Volume: theory against experiment

rock-salt ThS
- lab: 22.80 Å³/atom (diffraction)
- lab: 22.93 Å³/atom (diffraction)
- calculated, DFT-r2SCAN: 23.43 Å³/atom
- calculated, DFT-PBEsol: 22.62 Å³/atom
- calculated, DFT (LDA): 22.29 Å³/atom

BaRe2O8·H2O (P-1)
- lab: 15.02 Å³/atom (292 K, diffraction)
- calculated, DFT-r2SCAN: 15.03 Å³/atom
- calculated, r2SCANh: 14.99 Å³/atom

C8H2O4Br4 (C2/m)
- lab: 16.09 Å³/atom (293 K, diffraction)
- calculated, SevenNet-0+D3(BJ) (machine-learned potential): 17.29 Å³/atom
- calculated, rVV10: 15.71 Å³/atom
- calculated, r2SCAN+rVV10: 16.25 Å³/atom

red HgI2
- lab: 39.46 Å³/atom (diffraction)
- calculated, DFT (LDA): 37.47 Å³/atom
- calculated, PBEsol+D3(BJ): 37.15 Å³/atom
- calculated, vdW-DF3-opt2: 40.07 Å³/atom